Calculated properties

r2SCAN+D3(BJ) predicts that C3H6N8 [P-1] has an atomic volume of 8 Å^3/atom. Experimentally, it has a volume of 8.57 Å³/atom (150 K, diffraction).
vdW-DF2 gives C₄HClN₂S₂ [P2₁/c] an atomic volume of 17 Å^3/atom. In the lab, C4HClN2S2 (P21/c) shows a volume of 16.40 Å³/atom (100 K, diffraction).
vdW-DF-cx gives TlGaF₆ [R3̄] an atomic volume of 13 Å^3/atom.
PET-MAD-S 1.6+D3(BJ) (machine-learned potential) gives C₂H₈FN₄O₄P [Cc] an atomic volume of 9 Å^3/atom. As measured, it has a volume of 9.40 Å³/atom (120 K, diffraction).
DFT (PBEsol) gives SiGe₄ [R3̄m] an atomic volume of 22 Å^3/atom.
rev-vdW-DF2 gives CaAgTeCl [R-3m] an atomic volume of 26 Å^3/atom.
rMS-RPBEl gives CoNiCu [P3m1] (at 4 GPa) an atomic volume of 11 Å^3/atom.
SevenNet-l3i5 (machine-learned potential) predicts that Zr₄Ir₄FeCoNi₂Al₄ [I4̄2m] ((001) plane strained biaxially by +4.5%) has an atomic volume of 15 Å^3/atom.
PET-MAD-S 1.6+D3(BJ) (machine-learned potential) predicts that chalcopyrite AGS [I4̄2d] has an atomic volume of 21 Å^3/atom. When AgGaS2 (I-42d) is measured, the volume is 21.30 Å³/atom (diffraction).
PET-OMat-S (machine-learned potential) gives Rb₂TiWN₄ [I4̄] ((001) plane strained biaxially by +1%) an atomic volume of 19 Å^3/atom.
PET-MAD-S 1.6 (machine-learned potential) gives Nb₂Sn₃Ge [Fdd2] (under uniaxial strain of +2.4% in the [001] direction) an atomic volume of 21 Å^3/atom.
DFT (PBEsol) gives TiCoRhSi [Cmmm] ((001) plane strained biaxially by +2%) an atomic volume of 13 Å^3/atom.
DFT (PBEsol) predicts that HfPd3Te2Se6 [P1] has an atomic volume of 22 Å^3/atom.
hybrid DFT (HSE06) predicts that niobium monotelluride [P6₃/mmc] has an atomic volume of 21 Å^3/atom.
rVV10 predicts that C₈H₁₀ClN₃O [P1̄] (pressurized to 0.5 GPa) has an atomic volume of 10 Å^3/atom. Experiment gives C8H10ClN3O (P-1) at ambient pressure a volume of 10.06 Å³/atom (150 K, diffraction).
r2SCAN+rVV10 predicts that PdIn₅ [P4/mmm] (under uniaxial strain of -1.5% in the [110] direction) has an atomic volume of 25 Å^3/atom.
DFT (PBEsol) predicts that rubidium azide [R3̄m] has an atomic volume of 23 Å^3/atom.
DFT (r2SCAN) gives LiAs₃O₈ [C2/m] ((001) plane strained biaxially by +3%) an atomic volume of 12 Å^3/atom.
MACE-MPA-0 (machine-learned potential) predicts that Ti₂Mo₅ [R3̄m] has an atomic volume of 16 Å^3/atom.
DFT (PBEsol) predicts that La₄Ni₆Au₂SiGe₇ [I4̄2m] has an atomic volume of 17 Å^3/atom.
hybrid DFT (HSE06) predicts that Ti₃In [Cmcm] has an atomic volume of 18 Å^3/atom.
DFT (r2SCAN) gives HfTaV₂O₈ [C2/m] an atomic volume of 11 Å^3/atom.
MACE-MPA-0 (machine-learned potential) gives MnRuSi₄ [P4/mmm] an atomic volume of 14 Å^3/atom.
DFT (r2SCAN) predicts that Zr3Au2 [I4/mmm] has an atomic volume of 21 Å^3/atom.